Simulation summary

## hexagonal TaC (space group P6_3/mmc, hexagonal)
r2SCAN, from the Fermi surface results
mean plasma energy ħω_p: 3.05 eV
experiment: TaC (Fm-3m): plasma energy 7.9 eV (fit to optical phase data)

## cubic Y4SbTe3 (space group Pm-3m, cubic)
r2SCAN+rVV10, from the Fermi surface results
mean plasma energy ħω_p: 4.97 eV

## orthorhombic YTe3 (space group Cmcm, orthorhombic)
r2SCAN+rVV10, from the Fermi surface results
mean plasma energy ħω_p: 6.02 eV

## tetragonal RuO2 (space group I4/m, tetragonal)
r2SCAN+rVV10, from the Fermi surface results
mean plasma energy ħω_p: 1.15 eV
experiment: RuO2 (P42/mnm): plasma energy 5.22 eV (Drude term of Drude-Lorentz fit, bulk)

## rhombohedral InSnF6 (space group R-3, rhombohedral)
r2SCAN, from the Fermi surface results
mean plasma energy ħω_p: 2.67 eV

## 1T-TaS2 (space group P-3m1, trigonal)
r2SCAN, from the Fermi surface results
mean plasma energy ħω_p: 4.81 eV
experiment: TaS2 (P63/mmc): plasma energy 2.98 eV (single crystal, in the basal plane, in-plane reflectivity)

## orthorhombic NiTeS (space group Pnma, orthorhombic)
r2SCAN, from the Fermi surface results
mean plasma energy ħω_p: 2.85 eV

## LiMnAu (space group P4/nmm)
r2SCAN, from the Fermi surface results
mean plasma energy ħω_p: 4.29 eV

## PtHgSb (space group F-43m)
r2SCAN+rVV10, from the Fermi surface results
mean plasma energy ħω_p: 6.23 eV

## Hf11Zr4C8 (space group P3m1)
r2SCAN, from the Fermi surface results
mean plasma energy ħω_p: 2.48 eV

## hexagonal LiW3Te3 (space group P6_3/m, hexagonal)
r2SCAN+rVV10, from the Fermi surface results
mean plasma energy ħω_p: 1.78 eV

## PrOs2 (space group P63/mmc)
r2SCAN, from the Fermi surface results
mean plasma energy ħω_p: 3.81 eV

## hexagonal MgHf3N4 (space group P6_3/mmc, hexagonal)
r2SCAN, from the Fermi surface results
mean plasma energy ħω_p: 1.81 eV

## rhombohedral Sn5Sb6 (space group R-3m, rhombohedral)
r2SCAN, from the Fermi surface results
mean plasma energy ħω_p: 6.35 eV

## orthorhombic Cu5Te4 (space group Amm2, orthorhombic)
r2SCAN, from the Fermi surface results
mean plasma energy ħω_p: 3.99 eV

## cubic MgCu3 (space group Pm-3m, cubic)
r2SCAN, from the Fermi surface results
mean plasma energy ħω_p: 8.75 eV